DFT results

| compound | space group | case | experimental value | method | remark | result |
|---|---|---|---|---|---|---|
| SrLa2S2F4 | I4/mmm, tetragonal | - | - | OFR2 | - | hole effective mass (harmonic mean over directions) 0.669 m₀ |
| SrSiNbVO8 | P3 | - | - | HSE06 | doubtful | hole effective mass (harmonic mean over directions) 1.993 m₀ |
| CClN | Pmmn, orthorhombic | using the CBrN cell parameters | - | HSE06+D3 | doubtful | hole effective mass (harmonic mean over directions) 4.604 m₀ |
| C2H2BClF3N | P-1, triclinic | under 1 GPa pressure | - | HSE06+D3(BJ) | doubtful | hole effective mass (harmonic mean over directions) 4.686 m₀ |
| LaAlF6 | Fm-3m, cubic | uniaxial strain ∥ [110]: -1% | - | HSE06 | doubtful | hole effective mass (harmonic mean over directions) 5.853 m₀ |
| Ga2STe2 | Imm2, orthorhombic | (100) biaxial strain, ε = -0.75% | - | PBEsol | doubtful: two programs disagree under PBEsol | hole effective mass (harmonic mean over directions) 0.251 m₀ |
| 2H-YCuO2 | P63/mmc, hexagonal | (0001) biaxial strain, ε = -4.5% | - | PBEsol | doubtful | hole effective mass (harmonic mean over directions) 1.542 m₀ |
| Hf2SnS5Se | P3m1, trigonal | - | - | rev-vdW-DF2 | - | hole effective mass (harmonic mean over directions) 0.306 m₀ |
| stannite Cu2CdSiTe4 | I-42m | +2.4% biaxial strain in the (110) plane | - | mBJ | - | hole effective mass (harmonic mean over directions) 0.322 m₀ |
| Mg2CdHgSeTe3 | Pm, monoclinic | - | - | r²SCAN | - | hole effective mass (harmonic mean over directions) 0.395 m₀ |
| cubic CaSiO3 perovskite | Pm-3m | -1.5% uniaxial strain along [001] | - | r²SCAN | - | hole effective mass (harmonic mean over directions) 0.891 m₀; strain energy per atom 2.034 meV per atom; axial stress under uniaxial loading (tensile positive) -4.576 GPa |
| In2Ga4Te5Se | Cm, monoclinic | - | - | r²SCAN | - | hole effective mass (harmonic mean over directions) 0.391 m₀ |
| CsKNa2Zn4P4 | I4mm, tetragonal | - | - | WC | doubtful | hole effective mass (harmonic mean over directions) 0.482 m₀ |
| Mn3WO6 | R-3, rhombohedral | uniaxial strain ∥ [11-20]: -1.5% | - | r²SCAN | not the ground state; doubtful | hole effective mass (harmonic mean over directions) 2.227 m₀ |
| 2H-silver aluminate | - | +6.75% shear deformation between [0001] and [11-20] | - | AM05 | doubtful | hole effective mass (harmonic mean over directions) 3.986 m₀ |
| tungsten diselenide | P-6m2, hexagonal | +3.6% shear deformation between [11-20] and [1-100] | WSe2 (1H monolayer, P63/mmc): hole mass = 0.4 m_e (monolayer, doped, scanning SET compressibility) | GFN1-xTB (tight binding) | - | hole effective mass (harmonic mean over directions) 0.920 m₀; strain energy per atom 6.030 meV per atom; shear stress 2.763 GPa |
| Cd2Hg2Zn4SeS7 | Pm, monoclinic | +3% shear deformation between [010] and [001] | - | r²SCAN | - | hole effective mass (harmonic mean over directions) 0.356 m₀; strain energy per atom 1.092 meV per atom; shear stress 0.497 GPa |
| PbCd3SeTe3 | Pmm2, orthorhombic | (001) biaxial strain, ε = -0.5% | - | PBEsol | doubtful: two programs disagree under PBEsol | hole effective mass (harmonic mean over directions) 0.897 m₀ |
| Ti3Si5C8 | P3m1, trigonal | - | - | SCAN | doubtful: the smearing may have much effect on the result | hole effective mass (harmonic mean over directions) 0.726 m₀ |
| carbon diselenide | P42/mnm, tetragonal | under 3 GPa pressure | - | optB86b-vdW | doubtful | hole effective mass (harmonic mean over directions) 0.563 m₀ |
| Zn2Cd6S7Se | P3m1 | - | - | TASK | - | hole effective mass (harmonic mean over directions) 0.601 m₀ |
| CdZn3Se3Te | R3m, rhombohedral | - | - | SOGGA | - | hole effective mass (harmonic mean over directions) 0.192 m₀ |
| C3H8ClNO4 | P21/c, monoclinic | under 1 GPa pressure | - | PBEsol+D3(BJ) | doubtful | hole effective mass (harmonic mean over directions) 5.629 m₀ |
| BaAu2HfS4 | I222, orthorhombic | - | - | PBEsol | - | hole effective mass (harmonic mean over directions) 0.462 m₀ |